ZnGaAlSeS$_2$Te in #1; HISS; volume 24.1 Å³/atom
BaGeF$_4$ in #123; DFT (r2SCAN); volume 16.6 Å³/atom
PdAuNiSn$_2$ in #156, +0.5% biaxial strain parallel to (10-10); DFT (PBEsol); volume 18.1 Å³/atom
HgZn$_7$S$_6$Te$_2$ in #156, +1% biaxial strain parallel to (0001); DFT (r2SCAN); volume 22.8 Å³/atom
hexagonal WSi2 in P6222, +0.8% uniaxial strain along [11-20]; DFT (r2SCAN); volume 13.4 Å³/atom; vs measured: unstrained WSi2 (I4/mmm): volume 13.48 Å³/atom (diffraction)
V2Ru3Zn in P4/mmm, -0.8% uniaxial strain along [001]; DFT (r2SCAN); volume 13.3 Å³/atom
KAlSnO4 in I-4; DFT (LDA) (remark: doubtful: it relaxed to a cell whose proportions differ from the given one's by over 8%); volume 16.1 Å³/atom
Sr2MnSnO6 in I4/m; revM06; volume 12.1 Å³/atom
NaNO$_3$ in #155; vdW-DF-cx; volume 13.1 Å³/atom; vs measured: NaNO3 (R-3c): volume 12.28 Å³/atom (diffraction)
MgSc$_2$Zn in #65; DFT (PBEsol); volume 20.4 Å³/atom
RbNbO$_3$ in #160; DFT (r2SCAN); volume 13.7 Å³/atom; vs measured: RbNbO3 (P-1): volume 17.27 Å³/atom (diffraction)
Sc$_2$Ru$_4$BCSi$_2$ in #38; PET-OMat-S (machine-learned potential); volume 13.5 Å³/atom
Be$_2$SnGeP$_4$ in #82; PET-OMAD-S (machine-learned potential); volume 18.4 Å³/atom
TiLiB in #63; PET-OMAD-S (machine-learned potential); volume 12.6 Å³/atom
MgScTi$_2$N in #123; PET-MAD-S 1.6 (machine-learned potential); volume 15.8 Å³/atom
CSi3 in P3m1; hybrid DFT (HSE06); volume 14.7 Å³/atom
Cd$_3$Zn$_3$S$_2$Se$_4$ in #156; Stillinger-Weber (force field); volume 24.2 Å³/atom
GeC in #136; PET-OMAD-S+D3(BJ) (machine-learned potential); volume 12.3 Å³/atom
IrCuAl$_4$ in #124; rev-vdW-DF2; volume 15.7 Å³/atom
MgSO4 in I-4, +1% uniaxial strain along [001]; PET-OMat-S (machine-learned potential); volume 17.9 Å³/atom; vs measured: unstrained MgSO4 (Pnma): volume 11.30 Å³/atom (4 K, diffraction)
MgHfPtZn in F-43m, at 10 GPa; LAK; volume 16.1 Å³/atom
beta-Si3N4 in P63/m, +1.5% biaxial strain in the (0001) plane; DFT (PBEsol); volume 10.7 Å³/atom; vs measured: unstrained Si3N4 (P63/m): volume 10.39 Å³/atom (150 K, diffraction)
BaPtWO$_6$ in #149; CHGNet 0.3.0+D3(BJ) (machine-learned potential); volume 15.6 Å³/atom
Si3P4 in Fd-3m; WC; volume 17.2 Å³/atom